According to PBEsol, intermetallic ScNi<sub>5</sub> (No. 191) (-0.8% uniaxial strain along [0001]) has a magnetic moment per atom of 0.26 μB per atom.
At the PBE level, ScIn<sub>2</sub>GaO<sub>6</sub> (scandium indium gallium oxide) (No. 146) (-3% biaxial strain in the (0001) plane) shows a ⟨σ<sub>∥</sub>⟩ (tension positive) of -10.76 GPa.
At the PET-MAD-S 1.6 (machine-learned potential) level, TeMoO6 (P4mm) shows an incompressibility of 180 GPa.
At the PBEsol level, intermetallic Ag<sub>2</sub>Co<sub>7</sub>Sn<sub>3</sub> (No. 156) shows a formation energy of 0.15 eV per atom.
At the SevenNet-l3i5 (machine-learned potential) level, TaNbVN3 (P3m1) (at 6 GPa) shows an atomic volume of 9.9 Å^3/atom.
At the PBE0 level, HfSiO4 (Pmc21) shows a calculated smallest valence-to-conduction band gap at the same k-point of 7.109 eV.
According to PBE, antiperovskite Na<sub>3</sub>OCl (-1% biaxial strain in the (001) plane) has an atomic volume of 18.7 Å^3/atom. In the lab, unstrained Na3OCl (Pm-3m) shows a volume of 18.18 Å³/atom (diffraction).
At the RPBE level, Sb<sub>2</sub>Si<sub>2</sub>O<sub>7</sub> (No. 227) (remark: doubtful: it includes the strain energy of another functional's geometry) shows a formation energy of -1.59 eV per atom.
At the optB88-vdW level, intermetallic AlAg (No. 221) shows a density of states within about 0.2 eV of the Fermi energy of 0.439 states/eV per atom and a mean Fermi speed of 9.594 10⁵ m/s.
According to MACE-MPA-0 (machine-learned potential), Pb2NbSnO6 (P4/mmm) has an atomic volume of 14.0 Å^3/atom.
At the rVV10 level, TaN (tantalum nitride) (No. 189) (+3% biaxial strain in the (0001) plane, other dimensions held) shows a density of states within about 0.2 eV of the Fermi energy of 0.100 states/eV per atom.
At the PBEsol level, MgBe<sub>2</sub>As<sub>2</sub> (magnesium beryllium arsenide) (No. 164) shows an atomic volume of 15.7 Å^3/atom.